First-principles data

* GdFe2B2 in I4/mmm: PBEsol unit-cell parameter a 3.580 Å, lattice parameter c 9.411 Å, density ρ 8.002 g/cm³, nearest-neighbor distance averaged over all atoms 2.173 Å, smallest interatomic separation 1.979 Å; vs measured: a = 3.558, c = 9.507 Å
* PdNiIn3 in P-3m1, (10-10) facet, 11.5 Å thick film: LDA (remark: doubtful: it includes the strain energy of another functional's geometry) surface energy 1.55 J/m2
* VCo2Si3 in R3m: HISS+SOC near-Fermi-level density of states (DOS, window half-width ≈ 0.4 eV) 0.270 states/eV per atom
* Zr4S7Se, sheet: r²SCAN unit-cell parameter a 7.413 Å, out-of-plane distance between the outermost atoms 3.057 Å
* YNiP in P63/mmc, neutral Y-on-Ni antisite, 36-atom cell: SOGGA11 (remark: doubtful: the average over energy may be far from the value at the Fermi level itself, and can even change the other way) near-Fermi-level density of states (DOS, window half-width ≈ 0.4 eV) 0.491 states/eV per atom
* Pb2SnS3 in Pmmn, (010) surface, 12.4 Å film: BLYP (remark: doubtful: it includes the strain energy of another functional's geometry) surface energy 0.09 J/m2
* VW in Fd-3m, (110) surface, 8.7 Å film: HISS computed bandgap 0.00 eV
* Rh5NiAl4 in P4/mmm, neutral Va_Al (8-fold site), vs. pure elements, 40 atoms/cell: PBEsol energy of formation 3.18 eV
* SrAuAs in I4_1md: PBEsol volume 24.4 Å³/atom
* Fe4CoPdNi2 in Pm: PBEsol near-Fermi-level density of states (DOS, window half-width ≈ 0.4 eV) 0.850 states/eV per atom, spin polarization around the Fermi energy -54.25 %, highest spin magnetic moment among all atomic sites 2.801 μB
* Ti4Nb4Rh in I4/mmm, neutral Nb-on-Ti antisite, 27-atom cell, from the pure elements: HSE06 (remark: doubtful: it includes the strain energy of another functional's geometry) energy of formation -0.04 eV
* palladium diselenide in Pa-3, O_Se, 1-in-16 replacement: BEEF-vdW near-Fermi-level density of states (DOS, window half-width ≈ 0.4 eV) 0.593 states/eV per atom
* BaSrPtGe in R3m, Ga_Ge, 1-in-7 replacement: PBEsol near-Fermi-level density of states (DOS, window half-width ≈ 0.4 eV) 0.779 states/eV per atom
* Fe5As in Cmmm: r²SCAN (remark: doubtful: it relaxed to a cell whose proportions differ from the given one's by over 8%) magnetic moment per atom 2.24 Bohr magnetons per atom
* orthorhombic LuFeO3 in Pnma, (100) surface, 11.0 Å film: HSE06 highest spin magnetic moment among all atomic sites 4.167 μB
* Ti2MnFeRh2Al2 in P-4m2: r2SCAN+rVV10 near-Fermi-level density of states (DOS, window half-width ≈ 0.4 eV) 0.441 states/eV per atom, spin polarization around the Fermi energy -79.40 %, highest spin magnetic moment among all atomic sites 1.498 μB